Computed values

- WC-type ZrTe: GGA-PBE lattice constant a 3.795 Å, lattice constant c 3.889 Å, density 7.492 g/cm³, mean distance to the nearest neighbour 2.929 Å, mean distance from Te to its 6 nearest neighbours 2.929 Å; vs experiment: a = 3.76, c = 3.86 Å (powder)